{"formula": "Hf4O", "sg": "Cmce", "xc": "r2SCAN+rVV10", "calculated band gap [eV]": 0.00}
{"formula": "tetragonal Y5Pt2Bi", "sg": "I4/mcm, #140", "xc": "r2SCAN meta-GGA", "calculated band gap [eV]": 0.00}
{"formula": "tetragonal Li2FeI4", "sg": "P-42m, #111", "xc": "HSE06 hybrid DFT", "calculated band gap [eV]": 3.31}
{"formula": "cuspidine-type La4Ga2O9", "xc": "G0W0 with spin-orbit coupling", "calculated band gap [eV]": 5.80}
{"formula": "Tm2Sn2O7", "sg": "Fd-3m", "xc": "HSE06 hybrid DFT", "remark": "4f levels left out", "calculated band gap [eV]": 4.51}
{"formula": "rhombohedral MgCN2", "sg": "R-3m, #166", "xc": "r2SCAN+rVV10", "calculated band gap [eV]": 4.24}
{"formula": "CuZn2InS4", "sg": "I-4", "xc": "HSE06 hybrid DFT", "calculated band gap [eV]": 2.02}
{"formula": "trigonal Li2ZrN2", "sg": "P-3m1, #164", "xc": "HSE06 hybrid DFT", "calculated band gap [eV]": 2.77}
{"formula": "rhombohedral GaGeSe", "sg": "R-3m, #166", "xc": "evGW0", "calculated band gap [eV]": 1.26}
{"formula": "triclinic Ca3SnV12O32", "sg": "P1, #1", "xc": "HSE06 hybrid DFT", "calculated band gap [eV]": 2.07}
{"formula": "Ag3BiTe3", "sg": "R-3", "xc": "HSE06 hybrid DFT", "calculated band gap [eV]": 1.27}
{"formula": "orthorhombic ScSbS3", "sg": "Pnma, #62", "xc": "HSE06 hybrid DFT", "calculated band gap [eV]": 2.12}
{"formula": "VAsO4", "sg": "Pbcn", "xc": "DD-r2SCANH with spin-orbit coupling", "calculated band gap [eV]": 4.65}
{"formula": "trigonal Mn2TiO6", "sg": "P-31m, #162", "xc": "HSE06 hybrid DFT", "calculated band gap [eV]": 2.97}
{"formula": "tetragonal BaSrTi2O6", "sg": "P4/mmm, #123", "xc": "r2SCANh", "calculated band gap [eV]": 3.05, "measured": "BaSrTi2O6 (alloy, Pm-3m): band gap = 3.46 eV (film, optical absorption edge)"}
{"formula": "monoclinic CuC3N7H2", "sg": "P21/c, #14", "xc": "HSE06 hybrid DFT", "calculated band gap [eV]": 3.64}
{"formula": "hexagonal Ti3RhC2", "sg": "P63/mmc, #194", "xc": "r2SCAN meta-GGA", "calculated band gap [eV]": 0.00}
{"formula": "ThAg8Al4", "sg": "I4/mmm", "xc": "r2SCAN meta-GGA", "calculated band gap [eV]": 0.00}
{"formula": "orthorhombic RbAuTe", "sg": "Pmma, #51", "xc": "HSE06 hybrid DFT", "calculated band gap [eV]": 1.60}
{"formula": "La4WSi5O18", "sg": "P1", "xc": "HSE06 hybrid DFT", "calculated band gap [eV]": 2.78}
{"formula": "rhombohedral ordered Mg0.8Zn0.2Se", "sg": "R3m, #160", "xc": "HSE06 hybrid DFT", "calculated band gap [eV]": 3.05}
{"formula": "triclinic Ca16PtSi7O32", "sg": "P1, #1", "xc": "HSE06 hybrid DFT", "calculated band gap [eV]": 2.31}
{"formula": "triclinic Na6MgZr3Si2O8(PO4)4", "sg": "P1, #1", "xc": "r2SCAN+rVV10", "calculated band gap [eV]": 4.91}
{"formula": "orthorhombic ordered Sn0.5Si0.5O2", "sg": "Cmcm, #63", "xc": "HSE06 hybrid DFT", "calculated band gap [eV]": 3.69}
{"formula": "alpha-Zn3(PO4)2", "xc": "HSE06 hybrid DFT", "calculated band gap [eV]": 5.52}
{"formula": "rhombohedral Sn2Te2Se", "sg": "R-3m, #166", "xc": "r2SCAN+rVV10", "calculated band gap [eV]": 0.00}
{"formula": "rhombohedral Hf2Os3Al", "sg": "R-3m, #166", "xc": "r2SCAN meta-GGA", "calculated band gap [eV]": 0.00}
{"formula": "wurtzite-stannite Cu2MgSiSe4", "xc": "HSE06 hybrid DFT", "calculated band gap [eV]": 2.11}
{"formula": "orthorhombic Ba2In5As5", "sg": "Pnma, #62", "xc": "r2SCAN+rVV10", "calculated band gap [eV]": 0.39}
{"formula": "orthorhombic ScInS3", "sg": "Cmc21, #36", "xc": "HSE06+D3", "calculated band gap [eV]": 2.61}
{"formula": "tetragonal Hf2TiNbO", "sg": "P4/mmm, #123", "case": "non-spin-polarized", "xc": "r2SCAN meta-GGA", "calculated band gap [eV]": 0.00}
{"formula": "rhombohedral Sr14Sn3As12", "sg": "R3, #146", "xc": "an optimally tuned hybrid with spin-orbit coupling", "calculated band gap [eV]": 1.63}